Simulation summary

crystal & space group & measured & method & cell volume per atom [Å3/atom] \\
\hline
ordered Sn0.5Ge0.5Bi2S4 & No. 12 & - & rev-vdW-DF2 & 25.0 \\
half-Heusler LiInSn & F-43m & volume 24.80 Å³/atom (diffraction) & PBEsol & 24.8 \\
rock-salt lithium chloride & No. 225 & volume 17.00 Å³/atom (diffraction) & PBE & 17.1 \\
Hf3SnS8 & I-42m & - & PBEsol & 20.1 \\